DFT results

At the DFT-PBEsol level, Zn₅MgS₃Te₃ (P31m) shows a shear modulus (Hill average) of 23.07 GPa, a Young's modulus (Hill average) of 60.79 GPa, a highest zone-centre vibration of the computed cell of 364.4 cm⁻¹, an energy of mixing from Mg2STe and Zn2STe in the P3m1 structure of 36.48 meV/atom, a Poisson's ratio (Hill average) of 0.318 and a longitudinal speed of sound in a polycrystal of 4.254 km/s.

At the PET-OMat-S+D3(BJ) (machine-learned potential) level, W2MoS3Se3 (Cm) shows a shear modulus (Hill average) of 36.00 GPa, a Young's modulus (Hill average) of 89.04 GPa and a Poisson's ratio (Hill average) of 0.236.

At the DFT-PBEsol level, ordered Ge₀.₂₅Si₀.₇₅ (C2/m) shows a shear modulus (Hill average) of 59.04 GPa, a Young's modulus (Hill average) of 144.6 GPa, a Poisson's ratio (Hill average) of 0.225, a Vickers hardness (empirical estimate) of 8.915 GPa, a longitudinal speed of sound in a polycrystal of 7.261 km/s and a transverse speed of sound in a polycrystal of 4.325 km/s.

According to MACE-MPA-0 (machine-learned potential), MgZn5O6 (P-3m1) has a shear modulus (Hill average) of 69.29 GPa, a Young's modulus (Hill average) of 183.7 GPa, an elastic constant C11 of 285.6 GPa, an elastic constant C12 of 127.7 GPa, an elastic constant C13 of 113.2 GPa and an elastic constant C33 of 299.6 GPa.

According to PET-OMAD-S (machine-learned potential), Zn₄TeSSe₂ (Cm) has a shear modulus (Hill average) of 27.15 GPa, a Young's modulus (Hill average) of 70.89 GPa, a highest zone-centre vibration of the computed cell of 298.4 cm⁻¹ and an energy of mixing from Zn2SSe and Zn2TeSe in the Cm structure of 20.37 meV/atom.

At the PET-OMAD-S (machine-learned potential) level, Zn₂PdPt (Cmcm) shows a shear modulus (Hill average) of 63.69 GPa and a Young's modulus (Hill average) of 169.7 GPa.

At the Stillinger-Weber (force field) level, tiemannite (HgSe) shows a shear modulus (Hill average) of 18.81 GPa, a Young's modulus (Hill average) of 50.32 GPa, an elastic constant C11 of 70.47 GPa, an elastic constant C12 of 42.16 GPa, an elastic constant C44 of 22.76 GPa and a Poisson's ratio (Hill average) of 0.337. In experiments on it, the shear modulus is 14.8 GPa (isotropic average of measured elastic constants), the C11 is 62.2 GPa (ultrasonic wave velocities), the C12 is 44 GPa (cubic), the C44 is 22.7 GPa (ultrasonic wave velocities) and the Poisson's ratio is 0.361 (isotropic average of measured elastic constants).

At the MACE-MPA-0 (machine-learned potential) level, Zr₄PbSnBa₂O₁₂ (Amm2) shows a shear modulus (Hill average) of 56.59 GPa, a Young's modulus (Hill average) of 148.1 GPa, a highest zone-centre vibration of the computed cell of 750.0 cm⁻¹, a Poisson's ratio (Hill average) of 0.309, a longitudinal speed of sound in a polycrystal of 5.711 km/s and a transverse speed of sound in a polycrystal of 3.005 km/s.